| compound | symmetry | case | functional | remark | result | experiment |
|---|---|---|---|---|---|---|
| C1 Hf4 N1 S2 | P3̄m1, no. 164 | Bᵢ[0], relative to the pure elements, supercell of 32 atoms | PBE | - | formation energy 1.72 eV | - |
| Al3InN4 | Cm | (010) surface, 8.0 Å film | SCAN | doubtful: it includes the strain energy of another functional's geometry | specific surface energy 2.01 J/m2 | - |
| α-Ti | - | Hᵢ[0], relative to the pure elements, supercell of 36 atoms | PBEsol | - | formation energy -0.58 eV | - |
| Zr2SeTe3 | P3m1 | neutral Se interstitial, 24-atom cell, from the pure elements | PBE+D3(BJ) | - | formation energy 0.65 eV | - |
| alpha-BeO(101̄0) surface | - | 11.7-Å-thick slab | HSE06@PBE | - | computed Eg^dir 7.400 eV | bulk BeO (P63mc): band gap = 10.6 eV |
| Hf2CN | R-3m | - | PET-OMat-S (machine-learned potential) | - | E_f -1.47 eV atom⁻¹ | - |
| Cd₃HgTe₄ (cadmium mercury telluride) | P4̄3m, no. 215 | - | r2SCAN | - | mean atomic volume 35.3 Å^3/atom | - |
| CrAu₃ intermetallic | Pm3̄m, no. 221 | - | SevenNet-0 (machine-learned potential) | - | mean atomic volume 17.4 Å^3/atom | - |
| N2 Si1 Zn1(112̄0) surface | R3̄m, no. 166 | 8.5-Å-thick slab | HSE06@PBE | - | CBM depth below vacuum 3.76 eV | - |
| CaMg₃F₈ (calcium magnesium fluoride) | Pm3̄m, no. 221 | - | PBEsol | - | orientationally averaged electronic relative permittivity εr,∞ 2.225; static refractive index n(0) averaged over directions 1.492; birefringence Δn (ne − no) 0.000 | - |
| InGaS₂ (indium gallium sulfide) | R3m, no. 160 | 2D sheet, 3-layer | LDA | doubtful | CBM depth below vacuum 5.29 eV | - |
| AuCuSn₂ intermetallic | Imm2, no. 44 | (010) surface, 10.5-Å-thick slab | PBEsol | - | work function 4.55 eV | - |
| rhombohedral In₂O₃(0001) surface | - | 14.6-Å-thick slab | PBEsol+D3(BJ) | - | computed energy band gap 1.23 eV | bulk In2O3 (corundum (α), R-3c): optical gap = 3.7 eV |
| Au2Ag5PdIn2 | Pm | - | PBE | - | mean atomic volume 18.8 Å^3/atom | - |
| C2 Si1 W1 | P3m1, no. 156 | - | AM05 | - | D(E) averaged from about 0.4 eV below to about 0.4 eV above EF 0.335 states/eV per atom | - |
| Bi1 S1 Sb1 Se1 Te1 | Cm, no. 8 | - | mBJ | - | hole conductivity effective mass (directional harmonic mean) 0.274 m0 | - |
| B19 TiPd | Pmma, no. 51 | - | optB86b-vdW | - | computed energy band gap 0.00 eV | - |
| NiPt intermetallic | R3̄m, no. 166 | (112̄0) surface, 5.4-Å-thick slab | PBEsol | - | net spin moment 0.58 μB per atom | - |
| O4 P1 V1(100) surface | I4̄, no. 82 | 10.5-Å-thick slab | PBE | - | max. atomic spin moment ms 1.399 μB | - |
| Ge2 N2 O1 | Cmc2₁, no. 36 | - | PBE | - | a 9.432 Å; b-axis lattice constant 5.838 Å; unit cell dimension c 5.179 Å; ρ_calc 4.408 g/cc; mean NN distance 1.805 Å; mean separation ⟨d⟩ between germanium and its 4 closest neighbors 1.831 Å | a = 9.312, b = 5.755, c = 5.105 Å (diffraction, on the paper's own axes) |
| C3 Hf3 N3 Ti1 Zr2 | P31m, no. 157 | - | rev-vdW-DF2 | - | D(E) averaged from about 0.4 eV below to about 0.4 eV above EF 0.325 states/eV per atom | - |
| S3 Sc4 Se3 | - | Pb(Sc) (next to 4 S and 2 Se) in a sheet, substitution level 1/8 | PBE | - | a 3.864 Å; b-axis lattice constant 6.644 Å; thickness between the outermost atoms 6.412 Å; average nearest-neighbor distance at the 6-coordinate dopant site 2.943 Å; relative variation of the area per atom 2.246 % | - |
| CdHgTe₂ (cadmium mercury telluride) | R3m, no. 160 | (112̄0) surface, 4.6-Å-thick slab | LAK | - | valence band maximum below the vacuum level 5.23 eV | - |
| AuGa | - | (001) film, about 13 Å thick | LDA | - | work function 4.44 eV | - |
| vacancy-ordered double perovskite Cs₂PtCl₆ | - | - | PBEsol | - | orientationally averaged electronic relative permittivity εr,∞ 3.237; static refractive index n(0) averaged over directions 1.799; birefringence Δn (ne − no) 0.000 | refractive index = 1.757 (cubic I1_1, at 589 nm) |
| ThCr2Si2-type BaZn₂P₂(101) surface | - | 11.4-Å-thick slab | revPBE | doubtful: it includes the strain energy of another functional's geometry | specific surface energy 0.49 J/m2 | - |
| Ta₂Nb₂Mo₂C₃ (tantalum niobium molybdenum carbide) | C2/m, no. 12 | (001) surface, 20.9-Å-thick slab | PBE | - | work function 4.56 eV | - |
| S2 Te3 Zn5 | R3m, no. 160 | - | LDA | - | computed energy band gap 0.20 eV | - |
| Cd1 Hg1 S1 Te1 | R3m, no. 160 | - | PBE | - | a 4.463 Å; unit cell dimension c 21.85 Å | - |
| CaF2-type CoSi₂(110) surface | - | 3.8-Å-thick slab | PBE | - | work function 4.57 eV | CoSi2 (Fm-3m): work function = 4.77 eV (photoemission in ultrahigh vacuum) |
| W2CTa | R-3m | Bi substituting for Ta, 1 in 7 | r²SCAN+SOC | - | D(E) averaged from about 0.4 eV below to about 0.4 eV above EF 0.504 states/eV per atom | - |
| Al5As4Sb | I-4m2 | (100) surface, 4.1 Å film | PBEsol | - | specific surface energy 0.63 J/m2 | - |